ZrTiO4 (P-4m2), at 4 GPa by PBE0 -> computed bandgap 4.6 eV [observed: ZrTiO4 (alloy, Pbcn) at ambient pressure: band gap 3.65 eV (diffuse reflectance at room temperature)]
WSiC2 (P3m1) by DFT-LDA -> density of states N(E) averaged over approximately EF ± 0.2 eV 0.351 states/eV per atom
Zr6NiTe2 (P-62m), +2.4% biaxial strain parallel to (0001) by SevenNet-0 (machine-learned potential) -> E(ε) − E(0) 10.50 meV/atom, avg. in-plane stress (+ = tension) 3.218 GPa
AlB3N4 (C2/m), at p = 6 GPa by r2SCAN+D3(BJ) -> volume 9 Å^3/atom